r2SCAN+rVV10 run on CaMnBi2 (P4/nmm) finished: volume per atom = 28 Å3/atom; vs measured: volume = 28.05 Å³/atom (diffraction)